Calculated properties

| Crystal | Symmetry | System | measured | Functional | Remark | Result |
|---|---|---|---|---|---|---|
| Rb5H4Cl | I4/mmm | (001) surface, 6.2 Å film | - | r²SCAN | - | electron affinity 0.40 eV |
| TiVNb2O8 | C222 | - | - | SevenNet-l3i5 (machine-learned potential) | - | transverse speed of sound in a polycrystal 2.654 km/s; elastic Debye temperature 381.1 K |
| TiSc2SiO7(010) | #8 | 13.2 Å film | - | RPBE | doubtful: it includes the strain energy of another functional's geometry | surface energy 1.07 J/m² |
| CuPt-ordered AlGaAs2(11-20) | #160 | 10.0 Å film | - | r²SCAN | doubtful: it includes the strain energy of another functional's geometry | surface energy 0.81 J/m² |
| hafnium titanium selenide (Hf2TiSe6) | #148 | two-dimensional (2D) nanosheet, 2 layers | - | r²SCAN | - | ionization potential 5.56 eV |
| fcc palladium(111) | - | 4.5 Å film | Pd (fcc, Fm-3m): mean surface energy = 2.1 J/m² | WC | doubtful: it includes the strain energy of another functional's geometry | surface energy 1.67 J/m² |
| CrTaO4 | I41md | (110) surface, 4.6 Å film | - | GGA-PBEsol | - | ionization potential 5.74 eV |
| Pt-Ni-Al compound PtNiAl2 | #31 | Ga substitutional on Ni (Ga(Ni)), 25% Ga | - | LDA | - | density of states within about 0.4 eV of the Fermi level 0.332 states/eV per atom |
| CsCl-type ruthenium monoaluminide(110) | - | 10.5 Å film | - | GGA-PBEsol | - | mean distance to the nearest neighbour 2.568 Å; distance between the film's outermost nuclei 8.409 Å; shortest distance between two atoms 2.560 Å |
| Ga3PAsSb | #156 | Sn substitutional on Ga (Sn(Ga)) (next to 1 As and 3 P), 1 in 12 | - | LDA | doubtful: it includes the strain energy of another functional's geometry | substitution energy 1.07 eV |
| In5P3As2 | #160 | - | - | GGA-PBEsol | doubtful: the gap is so narrow that the bands may be inverted | hole mass (harmonic mean over directions) 0.053 m_e |
| ZnCdSSe | #156 | neutral Cd interstitial (Cd(i)), under +1% of biaxial strain in the (0001) plane (on the ordered crystal's own axes), 36-atom cell | - | GGA-PBE | - | largest shift of a host atom 0.156 Å |
| Hf2TiN3 | Immm | - | - | GGA-PBEsol | - | formation energy -1.96 eV per atom |
| MgSnO3 | R3m | under +2% of biaxial strain in the (0001) plane (on the ordered crystal's own axes) | - | rev-vdW-DF2 | - | calculated gap between filled and empty levels 0.000 eV |
| TiAl3-type Pd3In | I4/mmm | - | - | PET-OMat-S (machine-learned potential) | - | volume 16.4 Å³ per atom |
| Sn2GeSi(110) | #12 | 18.3 Å film, hydrogen-capped | - | GGA-PBE | - | electron affinity 4.24 eV |
| AuLiPt2Ba4As4 | #44 | - | - | GGA-PBEsol | doubtful | density of states within about 0.4 eV of the Fermi level 0.375 states/eV per atom |
| Si3H | - | neutral H vacancy (V(H)) in a sheet, 32-atom cell, Si-rich | - | MACE-MPA-0+D3(BJ) (machine-learned potential) | - | formation energy 0.90 eV |
| CsK2RbI2Br2 | I-4m2 | neutral K vacancy (next to 4 Br and 2 I), 32-atom cell | - | GGA-PBE | - | net spin moment of the cell 0.982 μB; largest spin moment on one atom 0.090 μB |
| hafnium titanium nitride (HfTiN2) | #187 | W substitutional on Ti (W(Ti)), 1 in 9 | - | GGA-PBEsol | - | substitution energy 2.85 eV |
| Al2B3N5 | #8 | - | - | GGA-PBE | - | calculated widest gap near the Fermi level 2.961 eV; calculated gap between filled and empty levels 2.961 eV |
| Mg2GeSiN4 | #4 | neutral Mg vacancy (V(Mg)) (site 2 of 2), 32-atom cell, from the pure elements | - | GGA-PBE | doubtful: it includes the strain energy of another functional's geometry | formation energy 6.23 eV |
| manganese diboride (MnB2) | #191 | - | ordered moment = 2.6 μB (for Mn, 77 K) | GGA-PBE | - | density of states within about 0.4 eV of the Fermi level 0.259 states/eV per atom; largest spin moment on one atom 2.182 μB |
| cotunnite-type CaH2 | Pnma | neutral H interstitial, 24-atom cell, Ca-rich | - | GGA-PBE | - | formation energy 2.58 eV |
| HfTiS2Se2 | Pm | sheet, 2 layers | - | PBE+D3(BJ) | - | work function 5.35 eV |
| Sn2Ge3 | Cm | Sb substituting for Ge (site 5 of 6), 5.56% Sb | - | PBE+D3 | - | density of states within about 0.4 eV of the Fermi level 0.124 states/eV per atom |
| Hf-Zr-Au-Cu compound Hf2Zr2AuCu | #12 | (100) face, 22.5 Å film | - | GGA-PBEsol | - | density of states within about 0.2 eV of the Fermi level 0.957 states/eV per atom |
| α-copper indium selenide(110) | - | 4.1 Å film | bulk CuInSe2 (chalcopyrite, I-42d): band gap = 1.04 eV (single crystal, 300 K, spectroscopic ellipsometry) | GGA-PBE | - | calculated band gap 1.41 eV |
| rock-salt titanium(III) nitride | - | Sn substitutional on Ti (Sn(Ti)), 1 in 16 | - | TPSS | - | density of states within about 0.4 eV of the Fermi level 0.378 states/eV per atom |
| elemental phosphorus (P) | - | Sb at a substitutional site (Sb(P)) in a sheet, 1 in 32 | - | LDA | doubtful | ionization potential 6.29 eV |
| calcium fluoride hydride (CaHF) | #216 | (110) face, 11.6 Å film | - | GGA-PBEsol | - | ionization potential 4.87 eV |
| cubic ReO3 | Pm-3m | - | - | r²SCAN | doubtful | density of states within about 0.4 eV of the Fermi level 0.277 states/eV per atom |